Simulation summary

1. indium aluminum nitride (InAl$_4$N$_5$) in P2$_1$, (301) face: r²SCAN surface energy per unit area 2.25 J/m^2
2. Ca3MnN3 in C2/m: r²SCAN net magnetization 0.00 μB/atom
3. MgZn8As2Se4S2 in Imm2: r2SCAN+rVV10 rigidity modulus 31 GPa, Young's modulus 81 GPa
4. KB$_5$C in P4mm: r²SCAN net magnetization 0.00 μB/atom
5. thallium scandium tungsten oxide (TlScW$_2$O$_8$) in P2/c, (100) face: r²SCAN (remark: may be polar) surface energy per unit area 0.80 J/m^2
6. hafnium iron iridium boride (Hf$_2$FeIr$_5$B$_2$) in P4/mbm, (201) face: r²SCAN surface energy per unit area 2.35 J/m^2
7. tungsten carbide (W$_{35}$C$_{37}$) in P3m1: r²SCAN rigidity modulus 277 GPa, Young's modulus 674 GPa
8. Sr$_2$Ca$_2$Be$_3$(SO$_4$)F$_{12}$ in P1: r2SCAN+rVV10 K$_0$ 76 GPa
9. Mo$_2$CS$_2$ in Cmcm, non-spin-polarized: r²SCAN atomic volume 16.0 Å³ per atom
10. Nb8Co2Al9 in P-6m2: r²SCAN rigidity modulus 109 GPa, Young's modulus 269 GPa
11. K$_4$RuSb$_3$F$_{24}$ in Pmmm: r²SCAN atomic volume 16.4 Å³ per atom
12. rubidium tin bromide (Rb$_3$SnBr$_6$) in R$\bar{3}$: r2SCAN+rVV10 net magnetization 0.00 μB/atom
13. lanthanum ruthenium rhodium silicide (La$_{10}$Ru$_7$Rh$_3$Si$_{10}$) in P$\bar{4}$m2: r2SCAN, with faces that a learned potential relaxed and DFT didn't energy of formation of a 5 nm nanocrystal based on surface slabs optimised with an ML potential instead of DFT -0.677 eV/atom
14. Si$_3$N$_4$ (silicon nitride) in C2/m: PBEsol ΔE$_f$ -1.13 eV/atom; vs lab value: Si3N4 (P63): formation enthalpy = -828 kJ/mol (powder, 298.15 K, fluorine combustion calorimetry)
15. NaBa$_4$CuW$_2$O$_{12}$ in R$\bar{3}$m: a learned potential, on a structure that the potential relaxed and DFT didn't V$_{MLIP}$ (MLIP-relaxed geometry, not DFT-relaxed) 13.40 Å³ per atom, MLIP formation energy (MLIP-relaxed structure, no DFT relaxation) -2.582 eV/atom, machine-learned force field energy above the hull of competing phases (MLFF-optimised geometry, not optimised by DFT) 26 meV atom⁻¹
16. niobium selenide (Nb$_3$Se$_4$) in P6$_3$/m: r²SCAN rigidity modulus 45 GPa, Young's modulus 113 GPa
17. InAlN2 in Pmc21: r²SCAN ΔE$_f$ -0.83 eV/atom
18. KSc4GeAs2Te2 in R-3m: r²SCAN ΔE$_f$ -1.31 eV/atom
19. Be$_2$GaAlSbAsTe$_2$ in R3m: r2SCAN+rVV10 K$_0$ 62 GPa
20. CaZn(CO$_3$)$_2$ in P$\bar{4}$: PBE0 ΔE$_f$ -1.88 eV/atom
21. Zr4Ni2O in Fd-3m: r²SCAN ρ$_{calc}$ 7.30 g/cm^3, E$_{hull}$ (compound itself excluded from the hull) 40 meV atom⁻¹, cohesion energy 6.06 eV/atom, N(E$_F$) 0.84 per eV per atom
22. BaSnGe in P3m1: r²SCAN ρ$_{calc}$ 5.68 g/cm^3, E$_{hull}$ (compound itself excluded from the hull) 11 meV atom⁻¹, cohesion energy 3.69 eV/atom
23. calcium copper niobium oxide (Ca$_2$CuNbO$_6$) in P2$_1$/c: HSE06 calculated energy gap 2.44 eV
24. GaAl$_3$Ge$_4$As$_4$O$_{24}$ in Cmm2: r2SCAN+rVV10 net magnetization 0.00 μB/atom
25. nickel manganese vanadium oxide (Ni$_3$Mn$_3$V$_4$O$_{16}$) in C2: r2SCAN+U (remark: the magnetic order is undecided) highest magnetic moment on any atom 4.12 Bohr magnetons, J$_s$ 0.44 T, energy gain of the FM state over the most stable alternative spin configuration -6 meV per magnetic atom
26. AgCu$_2$SbS$_4$ in I$\bar{4}$: HSE06+D3 calculated energy gap 0.85 eV
27. BiSbO$_2$S in P$\bar{1}$: r2SCAN+D4 ΔE$_f$ -1.07 eV/atom
28. Ru$_{11}$TcO$_{47}$Br in P1: optB86b-vdW atomic volume 16.1 Å³ per atom
29. GaAl3O6 in P21/m: r²SCAN ρ$_{calc}$ 4.23 g/cm^3, E$_{hull}$ (compound itself excluded from the hull) 26 meV atom⁻¹, cohesion energy 6.04 eV/atom
30. PdSbS in Pca2$_1$: r2SCAN+rVV10 net magnetization 0.00 μB/atom
31. intermetallic VFe$_4$Co$_3$ in R$\bar{3}$m, (10$\bar{1}$0) face: r²SCAN surface energy per unit area 2.78 J/m^2
32. yttrium magnesium silicide (Y$_4$Mg$_3$Si$_2$) in P2/m: r²SCAN rigidity modulus 35 GPa, Young's modulus 85 GPa